First-principles data

crystal  space group  case  method  remark  result  lab value
W$_6$Co$_{16}$Ge$_6$Si  Fm-3m, No. 225  -  GGA-PBE  -  largest single-site spin moment (m$_{max}$) 0.000 μB  -
PbSn5O6  P4mm  -1.5% biaxial strain in the (001) plane  rev-vdW-DF2  -  strain-induced change in total energy 4.428 meV/atom; average in-plane stress (tensile positive) -2.457 GPa  -
C-type lutetium disilicate  -  -  PET-MAD-S 1.6 (machine-learned potential)  -  mean atomic volume 13 Å^3/atom  volume 12.51 Å³/atom (293 K, diffraction)
ordered LiCl$_{0.75}$Br$_{0.25}$  C2/m, No. 12  under biaxial strain of +1.2% in the (010) plane  PET-OMat-S+D3(BJ) (machine-learned potential)  -  strain-induced change in total energy 1.086 meV/atom; average in-plane stress (tensile positive) 0.860 GPa  -
Pb2Si3C5  R3m  -  PET-OMAD-S (machine-learned potential)  -  K$_0$ 156 GPa  -
ordered Al$_{0.5}$Ga$_{1.5}$O$_3$  Cm, No. 8  under biaxial strain of +1% in the (010) plane  PBE+D3(BJ)  -  effective mass of electrons 0.27 m_0  -
ordered Hf$_{0.5}$Zr$_{0.5}$PI$_{0.5}$Cl$_{0.5}$  -  atomically thin sheet  HSE03  -  electron affinity (EA) 4.3 eV  -
Ni$_4$AgCuSn$_2$  Pm, No. 6  -  GGA-PBE  -  N(E) within ~0.2 eV of E$_F$ 0.657 states/eV per atom  -
MoW$_2$O$_9$  Cmmm, No. 65  uniaxial strain ∥ [001]: -1.5%  PET-OMat-S (machine-learned potential)  -  mean atomic volume 15 Å^3/atom  -
ordered Zr$_{0.5}$Ti$_{0.5}$N  P4/mmm, No. 123  -  GGA-PBEsol  without LO-TO splitting  highest phonon wavenumber at q = 0 (without LO–TO splitting) 587 cm-1  -
TlInN2  Cm  -  PET-OMAD-S (machine-learned potential)  -  ΔE$_f$ 0.4 eV atom⁻¹  -
CuGa$_5$Se$_8$  F-43m, No. 216  using the CuAl$_5$Se$_8$ cell parameters  optB88-vdW  -  N(E) within ~0.4 eV of E$_F$ 0.242 states/eV per atom  -